DFT results

Ag2BaFeV2O8 (P-3m1) | DFT (PBEsol) | density of states within about 0.4 eV of the Fermi level 0.252 states/eV per atom | spin polarisation near the Fermi level -98.87 % | largest spin moment on one atom 3.525 μB
Sr<sub>2</sub>ZnPAs, (100)-cut slab, about 14 Å thick (on the ordered crystal's own axes) | DFT (PBEsol) | ionization potential 3.1 eV
rhombohedral lanthanum gallate (R-3c), Sr dopant on a La site (Sr<sub>La</sub>), 1 in 8 | r²SCAN+D4 | calculated widest gap near the Fermi level 4.517 eV | calculated gap between filled and empty levels 0.000 eV [expt.: undoped LaGaO3 (Pnma): band gap = 4.4 eV]
Hf4AuGaN2 (P-6m2) | DFT (r2SCAN) | lattice constant a 3.232 Å | lattice constant c 13.82 Å
LiSr<sub>2</sub>CuO<sub>4</sub> (P4/mmm), neutral vacant Cu site (Va<sub>Cu</sub>), 32-atom cell, from the pure elements | DFT (r2SCAN) | formation energy 5.1 eV
BaMgS<sub>2</sub> (Pnma), (100) surface, 3.6 Å film | hybrid DFT (HSE06) | mean distance to the nearest neighbour 2.487 Å | distance between the film's outermost nuclei 3.869 Å | shortest distance between two atoms 2.299 Å
CoO8Cl2, sheet | PBEsol+U | largest spin moment on one atom 2.763 μB
Mg<sub>3</sub>ZnW<sub>4</sub>N<sub>8</sub> (C2/m) | DFT (PBEsol) | mean electron effective mass 0.70 electron masses
Co<sub>3</sub>Ni<sub>5</sub>Cu<sub>2</sub> (P3m1), Pt dopant on a Ni site (Pt<sub>Ni</sub>) (site 2 of 5), 6.67% Pt | DFT (PBEsol) | density of states within about 0.4 eV of the Fermi level 1.077 states/eV per atom | spin polarisation near the Fermi level -63.50 % | net spin moment of the cell 24.11 μB | largest spin moment on one atom 1.748 μB
Ni<sub>7</sub>GaAs<sub>2</sub> (I4/mmm), (100) surface, 3.6 Å film | DFT (r2SCAN) (remark: doubtful: the cells may differ in a second way, such as a distortion that only some of them made, so their differences needn't come from the stated change) | distance between the film's outermost nuclei 3.091 Å
CrIr<sub>2</sub>Rh (I4/mmm), (100) surface, 3.8 Å film | DFT (PBEsol) | density of states within about 0.2 eV of the Fermi level 1.622 states/eV per atom | spin polarisation near the Fermi level 0.25 %
Mg<sub>14</sub>CuAl (P-6m2), neutral vacant Mg site (Va<sub>Mg</sub>) (next to 2 Cu and 10 Mg), 48-atom cell | hybrid DFT (HSE06) | density of states within about 0.4 eV of the Fermi level 0.298 states/eV per atom
Ba<sub>2</sub>SrMg (P4mm), (110) surface, 9.0 Å film | hybrid DFT (HSE06) (remark: doubtful: it includes the strain energy of another functional's geometry) | surface energy 0.3 J/m²
RbGaBiH (P3m1), neutral vacant Ga site (Va<sub>Ga</sub>), 36-atom cell | DFT (r2SCAN) | calculated gap between filled and empty levels 0.000 eV
WTi<sub>3</sub>C<sub>4</sub> (I4/mmm), (100) surface, 8.6 Å film | r²SCAN+SOC (remark: doubtful: it includes the strain energy of another functional's geometry) | surface energy 1.6 J/m²
Si2CN4 (Aea2), Sn substituting for C, 1 in 4 | PET-OMAD-S (machine-learned potential) | substitution energy 3.8 eV